| formula | space group | method | result | measured |
|---|---|---|---|---|
| InAl2B2BiSb4 | Imm2 | r²SCAN | density 5.703 g/cm³; mean distance to the nearest neighbour 2.467 Å; lattice constant a 4.124 Å; lattice constant b 21.45 Å; lattice constant c 5.836 Å; mean distance from the Bi site to its 4 nearest neighbours 2.760 Å | - |
| V2RuNi3 | P4/mmm | GGA-PBEsol | density 9.017 g/cm³; mean distance to the nearest neighbour 2.510 Å; lattice constant a 2.510 Å; lattice constant c 11.07 Å; mean distance from the Ru site to its 12 nearest neighbours 2.560 Å | - |
| Ba2Li3Se2Te2 | I4/mmm | r²SCAN | density 4.643 g/cm³; mean distance to the nearest neighbour 2.839 Å; lattice constant a 5.085 Å; lattice constant c 19.60 Å; mean distance from the Li site to its 4 nearest neighbours 2.670 Å | - |
| RuCo4Ni | P3m1 | GGA-PBEsol | density 9.984 g/cm³; mean distance to the nearest neighbour 2.445 Å; lattice constant a 2.524 Å; lattice constant c 11.92 Å; mean distance from the Ru site to its 12 nearest neighbours 2.522 Å | - |
| Hf2MnTe4 | C2/m | r²SCAN | density 8.180 g/cm³; mean distance to the nearest neighbour 2.855 Å; lattice constant a 15.07 Å; lattice constant b 3.993 Å; lattice constant c 7.027 Å; β of the conventional cell 117.7 ° | - |
| Zr2SiGeO8 | Pmma | HSE | density 5.349 g/cm³; mean distance to the nearest neighbour 1.888 Å; lattice constant a 6.416 Å; lattice constant b 3.012 Å; lattice constant c 13.21 Å; mean distance from the Zr site to its 6 nearest neighbours 2.073 Å | - |
| CaSn2ZnO4 | Imm2 | HSE06+D3 | density 4.997 g/cm³; mean distance to the nearest neighbour 2.091 Å; lattice constant a 5.491 Å; lattice constant b 5.605 Å; lattice constant c 8.785 Å; mean distance from the Ca site to its 4 nearest neighbours 2.272 Å | - |
| MnAl2Ge | P63/mmc | GGA-PBEsol | density 5.295 g/cm³; mean distance to the nearest neighbour 2.467 Å; lattice constant a 4.072 Å; lattice constant c 7.928 Å; mean distance from the Ge site to its 3 nearest neighbours 2.351 Å | - |
| HfSiC2 | Pmm2 | r2SCAN+rVV10 | density 7.749 g/cm³; mean distance to the nearest neighbour 1.832 Å; lattice constant a 2.647 Å; lattice constant b 3.066 Å; lattice constant c 6.089 Å; mean distance from the Hf site to its 4 nearest neighbours 2.455 Å | - |
| cubic perovskite BaNbO3 | Pm-3m | r²SCAN | density 6.707 g/cm³; mean distance to the nearest neighbour 2.219 Å; lattice constant a 4.099 Å; mean distance from the Nb site to its 6 nearest neighbours 2.050 Å | a = 4.039 Å (diffraction) |
| HfZrGeO6 | P3m1 | r²SCAN | density 7.898 g/cm³; mean distance to the nearest neighbour 2.087 Å; lattice constant a 3.538 Å; lattice constant c 8.503 Å; mean distance from the Ge site to its 8 nearest neighbours 2.087 Å | - |
| Cr4Co2CAs | P-3m1 | GGA-PBEsol | density 7.912 g/cm³; mean distance to the nearest neighbour 2.230 Å; lattice constant a 2.682 Å; lattice constant c 13.90 Å; mean distance from the Co site to its 12 nearest neighbours 2.568 Å | - |
| Gd3Pd3AlGa2 | Amm2 | GGA-PBEsol | density 9.079 g/cm³; mean distance to the nearest neighbour 2.747 Å; lattice constant a 4.003 Å; lattice constant b 12.36 Å; lattice constant c 7.080 Å; mean distance from the Pd site to its 9 nearest neighbours 2.828 Å | - |
| TaMnPd6 | P-6m2 | r²SCAN | density 12.08 g/cm³; mean distance to the nearest neighbour 2.751 Å; lattice constant a 5.571 Å; lattice constant c 4.473 Å; mean distance from the Mn site to its 12 nearest neighbours 2.769 Å | - |
| Co9ZnGa2 | P4/mmm | GGA-PBEsol | density 9.117 g/cm³; mean distance to the nearest neighbour 2.501 Å; lattice constant a 3.549 Å; lattice constant c 10.63 Å; mean distance from the Co site to its 12 nearest neighbours 2.508 Å | - |
| Zr2Ni12Si7 | P-3 | r²SCAN | density 7.009 g/cm³; mean distance to the nearest neighbour 2.314 Å; lattice constant a 9.143 Å; lattice constant c 3.545 Å; mean distance from the Zr site to its 20 nearest neighbours 3.042 Å | - |